Computed values

1. Ta2As3P (space group Cm), +1% uniaxial strain along [001]: DFT-PBEsol (remark: without LO-TO splitting) highest Γ-point phonon frequency 343 cm^-1
2. LaNbO4 (space group P-4m2): WC calculated bandgap 1.33 eV; vs expt.: LaNbO4 (monoclinic fergusonite, C2/c): band gap 4.35 eV (powder, UV-vis diffuse reflectance)
3. Ta3CN2 (space group Pmm2), -2.4% strain applied along the [100] axis: PET-OMAD-S (machine-learned potential) average volume per atom 11.3 A^3/atom
4. Ga3InSe3S (space group P3m1), +1.5% strain applied along the [0001] axis: DFT (LDA) average volume per atom 24.2 A^3/atom
5. Mn2Gd (space group F-43m): DFT-PBEsol (remark: not the ground state) density of states within about 0.2 eV of the Fermi energy 1.552 states/eV per atom, spin polarization P close to the Fermi level 2.21 %, max. atomic spin moment m_s 6.874 μB
6. PbZnNCl (space group P3m1), +1.5% biaxial strain in the (0001) plane: rev-vdW-DF2 out-of-plane strain ε_⊥ for the (0001) orientation -0.656 %
7. SnCs2PCl (space group P-6m2): revTPSS calculated bandgap 0.00 eV
8. Ta2Zn4O9 (space group P-3c1): DFT (LDA) average volume per atom 10.6 A^3/atom
9. Pt3SSe5 (space group R3), +3% equibiaxial strain in (0001), other strain components zero: PBE+D3(BJ) mean nearest-neighbor separation 2.509 angstrom, shortest bond length from Pt to its first coordination sphere 2.456 angstrom, maximum distance from Pt to its first-shell neighbors 2.561 angstrom
10. nickel oxide (NiO), nanosheet, -2% in-plane biaxial strain: PW91 density of states within about 0.2 eV of the Fermi energy 0.699 states/eV per atom, spin polarization P close to the Fermi level -36.62 %, max. atomic spin moment m_s 0.834 μB
11. InScN2 (space group R-3m): DFT-PBE relative energy vs. P-3m1 ordering 19.26 meV atom⁻¹
12. GaRbO2 (space group Fd-3m): DFT (LDA) (remark: doubtful) directionally averaged hole effective mass (harmonic mean) 2.691 mₑ
13. Zr3Ag4Ge2 (space group P-62m): DFT (LDA) lowest optical-branch frequency at the BZ center (negative for an imaginary mode) 82.62 cm^-1
14. W4Ti3 (space group Fmmm), -1.6% strain applied along the [001] axis: EAM (force field) strain energy per atom 3.374 meV atom⁻¹, axial stress under uniaxial loading (tensile positive) -4.111 GPa
15. Al2In2AsPSb2 (space group Pmm2), -3% strain applied along the [100] axis: DFT-PBE average volume per atom 28.5 A^3/atom
16. InBGaAl2As5 (space group R3m): DFT-r2SCAN formation energy from the elements -0.27 eV/atom
17. SnSi2O6 (space group C2): DFT (LDA) (remark: doubtful: it includes the strain energy of another functional's geometry) formation energy from the elements -2.62 eV/atom
18. Sn3Si5 (space group P-43m), -2.4% strain applied along the [111] axis: MACE-MPA-0 (machine-learned potential) average volume per atom 25.4 A^3/atom
19. CoRhMoTa (space group Pmmm), pressurized to 7.5 GPa: DFT-PBE cell length a 3.787 angstrom, unit cell dimension b 3.832 angstrom, c-axis lattice parameter 3.876 angstrom, crystallographic density D_x 12.96 g/cc, mean nearest-neighbor separation 2.694 angstrom
20. Cu3PAs (space group P-6m2): SCAN density of states within about 0.2 eV of the Fermi energy 0.732 states/eV per atom
21. Hg2ClI (space group I4mm): DFT (LDA) directionally averaged hole effective mass (harmonic mean) 0.529 mₑ, G_Hill 8.48 GPa, VRH-averaged elastic modulus E 23.12 GPa, elastic stiffness constant C11 26.41 GPa, elastic stiffness constant C12 23.02 GPa
22. TiSiS4 (space group P2): LDA+U calculated bandgap 1.02 eV
23. Pb2BrI3 (space group P3m1): SevenNet-l3i5+D3(BJ) (machine-learned potential) formation energy from the elements -0.97 eV/atom
24. SnPb2Hg (space group Cm), pressurized to 1.5 GPa: PET-OMat-S (machine-learned potential) (remark: doubtful) average volume per atom 28.6 A^3/atom